According to HSE06, cubic ZnLa2Mg (Fm-3m, cubic) (remark: without LO-TO splitting) has a highest optical phonon frequency at Γ of 201 1/cm.

At the PBEsol level, orthorhombic AgMgCsO2 (Cmme, orthorhombic) (remark: without LO-TO splitting) shows a highest optical phonon frequency at Γ of 541 1/cm.

At the PBEsol level, tetragonal ZnMgSe2 (P-4m2, tetragonal) (remark: without LO-TO splitting) shows a highest optical phonon frequency at Γ of 303 1/cm.

According to PET-OMat-S (machine-learned potential), YScAlN3 (P3m1) (remark: without LO-TO splitting) has a highest optical phonon frequency at Γ of 649 1/cm.

According to PET-OMat-S (machine-learned potential), cubic Cd3MgS4 (P-43m, cubic) (-2.4% biaxial strain in the (001) plane) (remark: without LO-TO splitting) has a highest optical phonon frequency at Γ of 330 1/cm.

According to PBEsol0, BaLuCuSe3 (Cmcm) (remark: without LO-TO splitting) has a highest optical phonon frequency at Γ of 195 1/cm.

At the r2SCAN+rVV10 level, trigonal Ge3S2Se2Te2 (P3m1, trigonal) (on the lattice of Hf3S2Se2Te2) (remark: without LO-TO splitting) shows a highest optical phonon frequency at Γ of 310 1/cm.

At the MACE-MPA-0 (machine-learned potential) level, Ba2MgIn3 (Cm) (at 0.5 GPa) (remark: without LO-TO splitting) shows a highest optical phonon frequency at Γ of 199 1/cm.

According to SOGGA, cubic chromium monocarbide (Fm-3m, cubic) (-0.8% biaxial strain in the (110) plane) (remark: without LO-TO splitting) has a highest optical phonon frequency at Γ of 527 1/cm.

According to r2SCAN, cubic InIr2Mg (Fm-3m, cubic) (remark: without LO-TO splitting) has a highest optical phonon frequency at Γ of 298 1/cm.

At the PET-OMAD-S (machine-learned potential) level, trigonal V3TaC2N2 (P3m1, trigonal) (remark: without LO-TO splitting) shows a highest optical phonon frequency at Γ of 821 1/cm.

At the HSE06 level, B19 PtV (Pmma, orthorhombic) (+0.8% uniaxial strain along [010]) (remark: without LO-TO splitting) shows a highest optical phonon frequency at Γ of 246 1/cm.

In experiments on CuCaO2 (infinite-layer, P4/mmm), the highest zone-centre phonon is 573 cm⁻¹ (film, 300 K, infrared reflectivity). According to r2SCAN, infinite-layer CuCaO2 (remark: without LO-TO splitting) has a highest optical phonon frequency at Γ of 600 1/cm.

At the PBEsol level, tetragonal Al2RhRu2Ta (P4mm, tetragonal) (remark: without LO-TO splitting) shows a highest optical phonon frequency at Γ of 398 1/cm.

According to rVV10, rhombohedral Bi2Ca3Se6 (R-3m, rhombohedral) (remark: without LO-TO splitting) has a highest optical phonon frequency at Γ of 246 1/cm.

According to r2SCAN, cubic Al3GaAs4 (P-43m, cubic) (-1.5% biaxial strain in the (001) plane) (remark: without LO-TO splitting) has a highest optical phonon frequency at Γ of 391 1/cm.